## monoclinic AlYIn2N4 [Pm]
PBE results
directionally averaged hole effective mass (harmonic mean): 1.605 m0

## trigonal TlKI2 [P-3m1]
PBEsol results
bulk modulus B_0: 15 GPa

## rhombohedral Ga2Zn3O6 [R3m]
SevenNet-l3i5 (machine-learned potential) results
C44: 44.54 GPa
Hill-averaged Poisson ratio: 0.369
longitudinal wave speed c_L in a polycrystal: 6.178 km/s
polycrystalline shear wave velocity: 2.817 km/s
θ_D from elastic constants: 418.1 K

## rock-salt PbTe [Fm-3m]
GW (G0W0 from PBE) results
calculated E_g^dir: 1.072 eV
measured: smallest direct gap 0.32 eV (rocksalt, 300 K, direct)

## FeCoGa2 [P4/mmm], -3.6% uniaxial strain along [110], other dimensions held
PBEsol results
remark: doubtful
E_strain: 18.87 meV/atom

## SnSSe, sheet, in-plane strain: +3%, biaxial
PBEsol results
mean nearest-neighbor separation: 2.654 Å
separation of the outermost nuclei along the surface normal: 2.982 Å
shortest Se–neighbor distance in the first coordination shell: 2.711 Å
maximum first-shell bond length around selenium: 2.711 Å

## Na2WO4 [Fd-3m]
PBEsol results
remark: without LO-TO splitting
maximum zone-center phonon frequency (no LO-TO splitting): 927 cm^-1
measured: highest zone-centre phonon 930 cm⁻¹ (cubic spinel, ceramic, Raman spectroscopy)

## zinc-blende InP [F-43m]
PBE results
atomic volume: 26.5 Å³/atom
measured: volume 25.41 Å³/atom (diffraction)

## tetragonal In4ThC4 [I4/m]
r2SCAN results
C13: 52.63 GPa
C33: 301.0 GPa
C44: 32.03 GPa
Hill-averaged Poisson ratio: 0.323
longitudinal wave speed c_L in a polycrystal: 4.821 km/s
polycrystalline shear wave velocity: 2.465 km/s

## trigonal B2NP [P3m1]
LDA results
density of states N(E) averaged over approximately E_F ± 0.4 eV: 0.223 states/eV per atom

## Cs2HfCl3Br3 [R3m], at 3 GPa
PBE results
calculated E_g^dir: 3.152 eV

## berndtite (SnS2) [P-3m1], -2.4% (0001) biaxial strain, out-of-plane dimension fixed
GW (G0W0 from PBE) results
calculated E_g^dir: 2.743 eV
measured: unstrained SnS2 (CdI2 type, P-3m1): smallest direct gap 2.88 eV (single crystal, forbidden direct transitions, optical absorption)